trigonal Mo2WTaSe8 in P3m1, trigonal, +1% biaxial strain in the (0001) plane
functional: GFN1-xTB (tight binding)
density of states within about 0.4 eV of the Fermi energy: 0.284 states/eV per atom
energy relative to the unstrained structure: 2.070 meV per atom
average in-plane stress (σ_xx + σ_yy)/2 (tensile > 0): 1.645 GPa

hexagonal WMg2B6 in P6/mmm, hexagonal, +2% biaxial strain in the (0001) plane, other dimensions held
functional: DFT (PBEsol)
mean nearest-neighbour (NN) spacing: 1.999 angstrom
min. Mg–1NN distance: 2.462 angstrom
first-shell Mg bond distance (max.): 2.581 angstrom

MoSSe, atomically thin sheet
functional: LDA (VWN)
remark: doubtful
density of states within about 0.2 eV of the Fermi energy: 0.463 states/eV per atom

GaAl2BN4 in P-6m2
functional: MACE-MPA-0+D3(BJ) (machine-learned potential)
remark: doubtful: it relaxed to a cell whose proportions differ from the given one's by over 8%
C44: 19.13 GPa
Voigt-Reuss-Hill Poisson ratio ν_VRH: 0.374

GeSSe, atomically thin sheet
functional: HSE06 hybrid DFT
calculated E_g (direct): 1.418 eV

orthorhombic ZnGeCS in Pmm2, orthorhombic
functional: DFT (PBEsol)
Voigt–Reuss–Hill shear modulus: 61.13 GPa
Young's modulus (Voigt–Reuss–Hill average): 155.2 GPa
Voigt-Reuss-Hill Poisson ratio ν_VRH: 0.269
polycrystalline longitudinal sound velocity: 6.292 km/s
S-wave velocity of the polycrystalline material: 3.536 km/s

rhombohedral Ge5SiN8 in R-3m, rhombohedral, +3% biaxial strain in the (0001) plane, other dimensions held
functional: DFT (PBEsol)
energy relative to the unstrained structure: 31.82 meV per atom
average in-plane stress (σ_xx + σ_yy)/2 (tensile > 0): 16.65 GPa

monoclinic Mo3WS3Te5 in Cm, monoclinic
functional: DFT-LDA
calculated energy gap: 0.46 eV

tetragonal In2Ba3O6 in I4/mmm, tetragonal
functional: DFT (PBEsol)
calculated energy gap: 0.97 eV
expt.: band gap 2.8 eV (tetragonal, powder)

trigonal Ni2Ir2GeSi in P3m1, trigonal
functional: r2SCAN meta-GGA
calculated energy gap: 0.00 eV

Al4As3P in P-43m
functional: r2SCAN+D3(BJ)
Voigt-Reuss-Hill Poisson ratio ν_VRH: 0.261
Vickers hardness predicted by an empirical model: 7.108 GPa
polycrystalline longitudinal sound velocity: 6.501 km/s
S-wave velocity of the polycrystalline material: 3.700 km/s
θ_D from the mean sound velocity: 437.3 K

tetragonal NiFeMn in I4mm, tetragonal, +1.5% uniaxial strain along [001]
functional: DFT (PBE)
remark: not the ground state
density of states within about 0.2 eV of the Fermi energy: 1.373 states/eV per atom
⟨v_F⟩: 2.255 10⁵ m/s
spin polarization P close to the Fermi level: 48.47 %
maximum local spin moment: 2.269 μ_B
energy relative to the unstrained structure: 1.626 meV per atom
applied uniaxial stress (σ > 0 for tension): 3.287 GPa

rhombohedral Ba2NCl in R-3m, rhombohedral
functional: DFT-LDA
formation energy per atom: -1.89 eV atom⁻¹

orthorhombic SnZrPb2O6 in Pmm2, orthorhombic
functional: MACE-MPA-0 (machine-learned potential)
remark: without LO-TO splitting
top zone-centre optical mode: 696 cm-1

germanium selenide, atomically thin sheet
functional: DFT (PBEsol)
length of lattice vector a: 3.943 angstrom
b-axis lattice constant: 4.046 angstrom
mean nearest-neighbour (NN) spacing: 2.504 angstrom
thickness between the outermost atoms: 2.653 angstrom
min. Ge–1NN distance: 2.504 angstrom
first-shell Ge bond distance (max.): 2.672 angstrom

wurtzite beryllium sulfide in P6_3mc, hexagonal
functional: GW (G0W0 from PBE)
calculated E_g (direct): 6.626 eV